At the DFT (r2SCAN) level, Sr2BiSbO6 (space group R-3) (at 2 GPa) (remark: without LO-TO splitting) shows a highest optical phonon frequency at Γ of 697 1/cm.
At the DFT (PBEsol) level, BaNb2O6Sr (space group Fm-3m, #225) (pressure: 7.5 GPa) (remark: without LO-TO splitting) shows a highest optical phonon frequency at Γ of 792 1/cm.
According to r2SCAN+rVV10, AsGa5PSb3 (space group R3m, #160) has a formation energy per atom of -0.25 eV atom⁻¹.
According to hybrid DFT (HSE06), Hf2Mo3Ta (space group Cmm2, #35) (remark: doubtful: it includes the strain energy of another functional's geometry) has a formation energy per atom of 0.11 eV atom⁻¹.
At the TM level, AgBaSn3 (space group I4mm, #107) shows a formation energy per atom of -0.51 eV atom⁻¹.
At the SevenNet-l3i5+D3(BJ) (machine-learned potential) level, K3RbPd2O4 (space group Cm) shows an average volume per atom of 16.8 A^3/atom.
At the DFT (r2SCAN) level, C2MoV (space group P63/mmc, #194) shows a cell parameter a of 2.895 Å, a c of 10.84 Å, a crystallographic density Dx of 7.211 g/cc and a mean nearest-neighbour distance of 2.138 Å.
At the HSEsol level, AuOsRuSc3 (space group I4/mmm, #139) shows an average volume per atom of 16.8 A^3/atom.
At the DFT (PBEsol) level, CuHfSc2 (space group P4/mmm, #123) (uniaxially strained by -1% along [001]) shows an average volume per atom of 19.3 A^3/atom.
According to MACE-MPA-0+D3(BJ) (machine-learned potential), Br2Sr2Te (space group R-3m, #166) (remark: without LO-TO splitting) has a highest optical phonon frequency at Γ of 152 1/cm.
According to DFT (r2SCAN), Al2CuGaLa (space group Fmm2, #42) has an average volume per atom of 19.3 A^3/atom.
At the AM05 level, monoclinic zinc tungstate (uniaxially strained by +1% along [010]) shows an average volume per atom of 11.1 A^3/atom. When unstrained ZnWO4 (P2/c) is measured, the volume is 11.03 Å³/atom (diffraction).
According to DFT (LDA), Ga4InAs5 (space group I-4m2) has a wavenumber of the lowest-lying optical phonon at the Brillouin zone centre (negative if imaginary) of 48.40 1/cm.
According to r2SCAN+D3(BJ)-ATM, IrRbS2 (space group R-3m, #166) has an electron effective mass of 0.39 m_e.
According to DFT (r2SCAN), Al2GeTe (space group I-42d) (+1.5% shear strain between [100] and [001]) has a wavenumber of the lowest-lying optical phonon at the Brillouin zone centre (negative if imaginary) of 77.80 1/cm, an average electronic part of the relative permittivity of 10.08 and a directionally averaged long-wavelength refractive index of 3.175.
At the rMS-RPBEl level, Hf2MnRu (space group Fm-3m) (on the lattice of Ta2MnRu) shows a magnetization M of 0.00 μ_B/atom.